formula, symmetry, system, functional, remark, result, experiment
Mo₂Ti₂Se₅Te₃, No. 156, +3% biaxial strain in the (0001) plane, HSE, -, density of electronic states g(E) within roughly 0.4 eV on either side of the Fermi level 0.157 states/eV per atom, -
PtSnTe₄, No. 74, -, r²SCAN, -, density of electronic states g(E) within roughly 0.4 eV on either side of the Fermi level 0.348 states/eV per atom, -
NbTi₅N₆, No. 164, -, vdW-DF3-opt1, -, density of electronic states g(E) within roughly 0.4 eV on either side of the Fermi level 0.432 states/eV per atom, -
MoH, No. 194, -, r²SCAN, -, density of electronic states g(E) within roughly 0.4 eV on either side of the Fermi level 0.454 states/eV per atom; maximum phonon frequency at Γ (simulation cell) 1100 cm⁻¹, -
Ag₈TiHfMg₂, No. 71, -, r²SCAN+SOC, -, density of electronic states g(E) within roughly 0.4 eV on either side of the Fermi level 0.404 states/eV per atom, -
MgZn3Zr4Rh4, I4mm, "-2.4% uniaxial strain along [001], other dimensions held", MS0, -, density of electronic states g(E) within roughly 0.4 eV on either side of the Fermi level 0.608 states/eV per atom, -
Ti₅NbC₆, No. 164, -, HSEsol, -, density of electronic states g(E) within roughly 0.4 eV on either side of the Fermi level 0.162 states/eV per atom, -
tetragonal dichromium boride, -, -, r²SCAN, -, density of electronic states g(E) within roughly 0.4 eV on either side of the Fermi level 0.747 states/eV per atom, -
In₂AlCo₃Ir₃Sc₃, No. 44, -, r²SCAN, -, density of electronic states g(E) within roughly 0.4 eV on either side of the Fermi level 0.372 states/eV per atom; maximum phonon frequency at Γ (simulation cell) 323.0 cm⁻¹; ScIrCoAl–ScIrCoIn mixing energy (F-43m endmembers as reference) 0.863 meV/atom, -
WFeV₂, No. 123, -, HISS, -, density of electronic states g(E) within roughly 0.4 eV on either side of the Fermi level 0.245 states/eV per atom; maximum phonon frequency at Γ (simulation cell) 334.8 cm⁻¹, -
Zn₂AuLaGe, No. 42, -, r²SCAN, -, density of electronic states g(E) within roughly 0.4 eV on either side of the Fermi level 0.366 states/eV per atom, -
L12 Ir₃V, -, -, r²SCAN, -, density of electronic states g(E) within roughly 0.4 eV on either side of the Fermi level 0.594 states/eV per atom; modulus of rigidity (Hill average) 231.4 GPa; VRH-averaged elastic modulus E 568.9 GPa; C11 579.7 GPa; C12 235.2 GPa; C44 282.1 GPa, -
Al₄CuAg, No. 124, -, DFT-LDA, -, density of electronic states g(E) within roughly 0.4 eV on either side of the Fermi level 0.317 states/eV per atom, -
TaN, Cmcm, -, rev-vdW-DF2, -, density of electronic states g(E) within roughly 0.4 eV on either side of the Fermi level 0.260 states/eV per atom, -
TiBaP₂, No. 12, -, r²SCAN, -, density of electronic states g(E) within roughly 0.4 eV on either side of the Fermi level 0.268 states/eV per atom, -
A15 AuV₃, -, -, DFT-LDA, -, density of electronic states g(E) within roughly 0.4 eV on either side of the Fermi level 1.442 states/eV per atom, -
In₂Ba, No. 74, -, r²SCAN, "doubtful: the average over energy may be far from the value at the Fermi level itself, and can even change the other way", density of electronic states g(E) within roughly 0.4 eV on either side of the Fermi level 0.255 states/eV per atom, -
Zn₃Pd₂NiSc₆, No. 65, -, r²SCAN, -, density of electronic states g(E) within roughly 0.4 eV on either side of the Fermi level 0.646 states/eV per atom; modulus of rigidity (Hill average) 46.27 GPa; VRH-averaged elastic modulus E 119.9 GPa; maximum phonon frequency at Γ (simulation cell) 257.5 cm⁻¹; Sc₂PdZn–Sc₂NiZn mixing energy (P4/mmm endmembers as reference) 6.971 meV/atom; ν_VRH 0.296, -
PdPtTe10, P-1, -, r²SCAN+SOC, -, density of electronic states g(E) within roughly 0.4 eV on either side of the Fermi level 0.412 states/eV per atom, -
Pb₃SiGe₄, No. 25, -, r²SCAN, -, density of electronic states g(E) within roughly 0.4 eV on either side of the Fermi level 0.183 states/eV per atom; maximum phonon frequency at Γ (simulation cell) 339.2 cm⁻¹; Pb₃Ge₅–Pb₃Si₅ mixing energy (Pmm2 endmembers as reference) 3.185 meV/atom, -
CoPt3, Pm-3m, -, optB86b-vdW+SOC, -, density of electronic states g(E) within roughly 0.4 eV on either side of the Fermi level 1.377 states/eV per atom; largest local spin magnetic moment μ_spin 1.872 μ_B; maximum absolute local orbital moment 0.067 μ_B, "ordered moment = 1.64 μB (for Co, polarized neutron diffraction)"
MnPt, No. 123, +1.5% biaxial strain in the (110) plane, SCAN, -, density of electronic states g(E) within roughly 0.4 eV on either side of the Fermi level 0.351 states/eV per atom; largest local spin magnetic moment μ_spin 4.042 μ_B, "unstrained MnPt (P4/mmm): ordered moment = 4.3 μB (for Mn, at room temperature)"
Hf2NbSe6, R-3, -, r²SCAN, -, density of electronic states g(E) within roughly 0.4 eV on either side of the Fermi level 0.458 states/eV per atom, -
TaCa₃O₄, No. 13, -, WC, -, density of electronic states g(E) within roughly 0.4 eV on either side of the Fermi level 0.156 states/eV per atom, -